Computed values

Within HSE06, NaO<sub>3</sub>Br in R3m is found to have a calculated smallest direct gap of 4.862 eV.
2H-CuInO2 in P63/mmc was studied in LDA, where its calculated smallest direct gap equals 0.807 eV.
Within PBEsol, GaBNP in P3m1 is found to have a calculated smallest direct gap of 0.442 eV.
NaN<sub>3</sub> (sodium azide) in R-3m (at 10 GPa) was studied in GW (G0W0@PBE), where its calculated smallest direct gap equals 7.795 eV.
YSeH in P-6m2 (+2.4% strain along the [11-20] axis, no transverse cell relaxation) was studied in revPBE, where its calculated smallest direct gap equals 1.802 eV.
Within PBEsol, rock-salt strontium selenide is found to have a calculated smallest direct gap of 2.627 eV. Measurements on SrSe (Fm-3m) find a smallest direct gap of 4.47 eV (NaCl type, single crystal, 2 K, direct gap at X point).
Within HSE06, B2NAs in P-4m2 (+2% biaxial strain in the (100) plane, other dimensions held) is found to have a calculated smallest direct gap of 0.736 eV.
Within PBE0, ScGaAl<sub>2</sub>N<sub>4</sub> (scandium gallium aluminum nitride) in P4mm is found to have a calculated smallest direct gap of 2.608 eV.
Within GW (G0W0@PBE), wurtzite lithium iodide is found to have a calculated smallest direct gap of 6.291 eV. In the lab, LiI (P63mc) shows an optical gap of 6.12 eV (film, exciton spectrum).
Within HSE06@PBE, antifluorite lithium sulfide (+1.2% (111) biaxial strain) is found to have a calculated smallest direct gap of 5.252 eV.
Within HSE06@PBE, BPSe<sub>4</sub> in I-4 is found to have a calculated smallest direct gap of 2.376 eV.
Within PBEsol, B1 barium sulfide is found to have a calculated smallest direct gap of 2.130 eV. In experiments on it, the smallest direct gap is 3.94 eV (NaCl type, single crystal, 2 K, direct gap at X point).
Si<sub>2</sub>N<sub>2</sub>O (disilicon dinitride oxide) in Cmc2<sub>1</sub> was studied in GW (G0W0@PBE), where its calculated smallest direct gap equals 7.072 eV.
Within r²SCAN+D3(BJ), wurtzite gallium nitride in P6<sub>3</sub>mc is found to have a calculated smallest direct gap of 2.375 eV. Measurements on it find a band gap of 3.5 eV (bulk).
hexagonal diamond silicon in P6<sub>3</sub>/mmc (+2.25% shear deformation between [1-100] and [11-20]) was studied in HSE06@PBE, where its calculated smallest direct gap equals 1.558 eV. Experiment gives unstrained Si (Fd-3m) a smallest direct gap of 3.5 eV (approximate value).
cubic BAs in F-43m (+4.5% uniaxial strain along [111]) was studied in SCAN, where its calculated smallest direct gap equals 2.651 eV. Experimentally, unstrained BAs (zinc blende, F-43m) has a smallest direct gap of 4.12 eV (300 K, spectroscopic ellipsometry).